Calculated properties

According to PBE, monoclinic tantalum vanadium oxide TaVO5 (#12) has a computed E_g of 1.10 eV. At the PBE level, orthorhombic strontium lead zirconium oxide SrPbZr2O6 (#25) (-3.6% uniaxial strain along [010], other dimensions held) shows a computed E_g of 3.52 eV. According to PBE0, tetragonal beryllium magnesium oxide Be3MgO4 (#121) (-1% biaxial strain in the (100) plane) has a computed E_g of 8.52 eV. At the r²SCAN+rVV10 level, Y2Ge2Te5 (P-3m1) (P-3m1 order with 43% unlike pairs) shows a computed E_g of 0.00 eV. According to r2SCAN, a free-standing 2D crystal of hafnium tin sulfide HfSnS4 has a computed E_g of 0.68 eV. At the HSE06@PBE level, tetragonal Hf2GeSiO8 (#82) shows a computed E_g of 6.37 eV. According to r2SCAN, a free-standing 2D crystal of tantalum(IV) sulfide (+4% biaxial strain in its plane) has a computed E_g of 0.00 eV. At the HSE06 level, SnMoS4 (Imma) shows a computed E_g of 0.00 eV. At the MS2 level, trigonal WNbSe2Te2 (#156) shows a computed E_g of 0.00 eV. According to PBE, cubic TaIr3 intermetallic (#221) (on the lattice of FeIr3) has a computed E_g of 0.00 eV. At the LDA level, orthorhombic vanadium molybdenum silicide VMoSi2 (#47) shows a computed E_g of 0.00 eV. According to PBE0@PBE, tetragonal strontium barium zirconium oxide SrBaZr2O6 (#123) (on the lattice of SrPbZr2O6) has a computed E_g of 5.84 eV. At the HSE06 level, ruarsite (RuAsS) shows a computed E_g of 1.68 eV. Measurements on RuAsS (P21/c) find an optical gap of 1.2 eV (arsenopyrite type, 298 K, approximate, diffuse reflectance). According to BLYP, cubic zinc sulphate (#216) has a computed E_g of 4.50 eV. At the revPBE level, orthorhombic Ga4S3Te3 (#71) (at 2 GPa) shows a computed E_g of 0.00 eV. At the rSCAN level, tetragonal potassium tin oxide KSnO3 (#99) (+5.4% shear strain between [100] and [001]) shows a computed E_g of 0.00 eV. According to SCC-DFTB (tight binding), hexagonal diamond silicon has a computed E_g of 1.26 eV. Experimentally, it has a band gap of 1.2 eV (4-layer polytype, optical transmission). At the GLLB-SC level, Cd2SeTe (Pmn21) (+2.25% shear strain between [001] and [100]) shows a computed E_g of 0.97 eV. According to LDA, trigonal GeZn5O6 (#156) has a computed E_g of 0.38 eV. According to r2SCAN, orthorhombic indium gold oxide InAuO (#67) (at 3 GPa) has a computed E_g of 0.00 eV. According to HSE06@PBE, tetragonal K2TaSbO6 (#123) (at 10 GPa) has a computed E_g of 2.77 eV. According to PBE, Ca6HfO8 (Fm-3m) has a computed E_g of 4.19 eV. According to PBE+D3, rorisite (CaFCl) has a computed E_g of 6.10 eV. According to HSE06, tetragonal Ruddlesden-Popper Sr3Hf2O7 (#139) has a computed E_g of 5.22 eV. At the PBEsol level, orthorhombic CaMgAsI (#25) (+1.5% biaxial strain in the (001) plane, other dimensions held) shows a computed E_g of 0.99 eV. At the LDA level, L12 Pt3Ag (Pm-3m) (+1.5% biaxial strain in the (110) plane) shows a computed E_g of 0.00 eV. At the B3PW91 level, 2H-tungsten diselenide (#194) shows a computed E_g of 1.93 eV. In experiments on WSe2 (P63/mmc), the band gap is 1.22 eV (indirect). At the RPBE level, orthorhombic lanthanum tungsten molybdenum nitride La2WMoN6 (#25) (-1.2% uniaxial strain along [010]) shows a computed E_g of 0.00 eV. At the r2SCAN level, δ-molybdenum mononitride (#186) (started as P63mc) shows a computed E_g of 0.00 eV. As measured, it has a band gap of 0 eV (hexagonal, ordered, a metal, no gap). According to HSE06, WMoS3Te (P3m1) (+3% biaxial strain in the (0001) plane) (remark: doubtful: the step to a band edge, which was taken from another method's bands, may not hold here) has a computed E_g of 0.00 eV. At the HSE06@PBE level, a free-standing 2D crystal of tungsten disulphide (+3.2% uniaxial strain in its plane, at right angles to a shortest lattice vector) shows a computed E_g of 2.07 eV. According to LDA, Fe2IrAl (P4/mmm) has a computed E_g of 0.00 eV.